* Ni2PdPtSi2 (space group P2_1/m, #11), 2/2 superlattice: r2SCAN crystallographic density D_x 10.42 g cm⁻³, mean NN distance 2.318 angstrom, lattice parameter a 6.034 angstrom, lattice parameter b 3.554 angstrom, lattice constant c 7.059 angstrom, ∠(a, c) of the conventional cell 90.11 °
* LaAsTe (space group Pnma): AM05 (remark: doubtful: it includes the strain energy of another functional's geometry) ΔH_f -1.26 eV/atom
* MnCoNi2 (space group P4/mmm, #123): PBEsol average volume per atom 10.6 A^3/atom
* Nb4PdIn (space group Cmmm, #65): BEEF-vdW (remark: doubtful: it includes the strain energy of another functional's geometry) ΔH_f -0.16 eV/atom
* η-AuSn4 (space group Ccce, #68): AM05 average DOS within approximately ±0.4 eV of the Fermi level 0.446 states/eV per atom
* InSnCu2 (space group P-3m1, #164), 4/4 superlattice: HSE06 average volume per atom 18.9 A^3/atom
* Cu5Au5Sn2 (space group P2_1, #4), 2/2 superlattice: OFR2 (remark: doubtful: it includes the strain energy of another functional's geometry) ΔH_f 0.00 eV/atom
* Hf2ZrN (space group Cmmm, #65): HISS calculated band gap 0.00 eV
* TiVB2 (space group P21/c), 2 + 2 superlattice: r2SCAN ΔH_f -0.88 eV/atom
* D019 Ti3Al: SevenNet-0 (machine-learned potential) ΔH_f -0.33 eV/atom; vs expt.: formation enthalpy = -100 kJ/mol
* Li2MnBr2Cl2 (space group Pmm2), 2 + 2 superlattice: PBEsol ΔH_f -1.42 eV/atom
* Ti4CrMoCo2 (space group P4/mmm), 1 + 1 superlattice: PBEsol calculated band gap 0.00 eV